trigonal TiO₂ (#152), +2.4% biaxial strain in the (0001) plane | Buckingham (force field) | energy relative to the unstrained structure 2.752 meV per atom | mean biaxial stress (tension positive) 0.871 GPa
tetragonal KCdSb (#129), +1.5% uniaxial strain along [110], other dimensions held | AM05 | energy relative to the unstrained structure 0.687 meV per atom | uniaxial stress (+ tensile, − compressive) 0.600 GPa
cubic Cu₂NiAg (#216) | EAM (force field) | lowest optical-branch frequency at the BZ center (negative for an imaginary mode) 158.6 cm^-1
ordered Hf₀.₅Zr₀.₅Se₂, two-dimensional (2D) nanosheet, +3% biaxial strain in its plane | LDA | lowest optical-branch frequency at the BZ center (negative for an imaginary mode) 46.34 cm^-1
orthorhombic ZnGeO₂ (#36), at 4.5 GPa | rev-vdW-DF2 | a-axis lattice constant 4.244 Å | unit-cell parameter b 4.651 Å | c-axis length 9.226 Å | ρ 6.200 g/cc | avg. NN distance rNN 1.906 Å | minimum first-shell distance around Ge 1.855 Å
cubic perovskite BaZrO₃, -1% biaxial strain in the (110) plane | PBE0 | calculated band gap 5.43 eV; vs observed: unstrained BaZrO3 (cubic perovskite, Pm-3m): band gap = 5.3 eV
AgBiCl4, sheet | PBE | calculated min. direct gap 1.707 eV
rhombohedral TiPSe₃ (#148) | PBE+D3(BJ) | D(E) averaged from about 0.2 eV below to about 0.2 eV above EF 0.462 states/eV per atom | spin polarisation in the vicinity of the Fermi level 11.48 % | largest local magnetic moment (spin contribution) 0.762 μ_B
tetragonal HfZrAs₃Se (#99), +3% biaxial strain in the (110) plane | r2SCAN | D(E) averaged from about 0.2 eV below to about 0.2 eV above EF 0.176 states/eV per atom
Sn2GeC (Cm) | PBEsol | D(E) averaged from about 0.2 eV below to about 0.2 eV above EF 0.435 states/eV per atom | Fermi-surface average of vF 6.168 10⁵ m/s
orthorhombic B₃PAs₂ (#44), +2.4% biaxial strain in the (100) plane, other dimensions held | GFN1-xTB (tight binding) (remark: without LO-TO splitting) | highest phonon wavenumber at q = 0 (without LO–TO splitting) 700 cm^-1
monoclinic InGaAlN₃ (#8) | PBE (remark: without LO-TO splitting) | highest phonon wavenumber at q = 0 (without LO–TO splitting) 714 cm^-1
monoclinic YInGaN₃ (#12) | HSE06@PBE | calculated band gap 1.54 eV
rhombohedral ordered Sc₀.₅Ga₀.₅N (#166), +0.5% biaxial strain in the (10-10) plane | PBE | energy relative to the unstrained structure 0.517 meV per atom | mean biaxial stress (tension positive) 1.694 GPa
tetragonal Sr₃Zr₂S₄Te₃ (#107) | r2SCAN (remark: doubtful: it includes the strain energy of another functional's geometry) | ΔHf -1.66 eV atom⁻¹
Mn3Sn3SiO8 (Cmc21) | PBE+U | a-axis lattice constant 7.309 Å | unit-cell parameter b 12.43 Å | c-axis length 13.02 Å
YLuO3 (P3m1) | AM05 | single-crystal elastic constant C13 100.9 GPa | single-crystal elastic constant C33 186.3 GPa | single-crystal elastic constant C44 87.32 GPa | isotropic Poisson ratio (VRH) 0.363 | aggregate compressional wave velocity VP 5.139 km/s | polycrystalline transverse sound velocity 2.385 km/s
Na3As-type Li₃P | PBEsol (remark: doubtful) | V/N 14.6 Å³ per atom; vs observed: volume = 14.63 Å³/atom (167 K, diffraction)
MgScGaSnN4 (Pm) | PBEsol (remark: doubtful) | static dielectric constant κ 11.8
monoclinic InCuH₂O₂ (#5), at 12 GPa | PBEsol | a-axis lattice constant 7.813 Å | unit-cell parameter b 5.003 Å | c-axis length 2.868 Å | ρ 6.326 g/cc | avg. NN distance rNN 1.386 Å | minimum first-shell distance around H 1.004 Å
wurtzite BP (P63mc), +0.5% biaxial strain in the (0001) plane | SCAN | V/N 11.7 Å³ per atom; vs observed: unstrained BP (F-43m): volume = 11.68 Å³/atom (diffraction)
orthorhombic K₂Li₂GeSe₄ (#70) | PBE (remark: without LO-TO splitting) | highest phonon wavenumber at q = 0 (without LO–TO splitting) 393 cm^-1
tetragonal AgMo₃ (#123) | PBEsol | single-crystal elastic constant C33 253.2 GPa | single-crystal elastic constant C44 103.0 GPa | Drude ħω_p (rms average over x, y and z) 4.982 eV | basal-plane Drude plasma energy ħω_p 5.568 eV | ρ × λ (directional average) 8.709 10⁻¹⁶ Ω m² | basal-plane resistivity scaling figure of merit (ρ0λ) 7.206 10⁻¹⁶ Ω m²
VCrCl₆, two-dimensional (2D) nanosheet, +1% uniaxial strain in its plane, at right angles to a shortest lattice vector | PBEsol (remark: doubtful: the cells may differ in a second way, such as a distortion that only some of them made, so their differences needn't come from the stated change) | calculated band gap 0.00 eV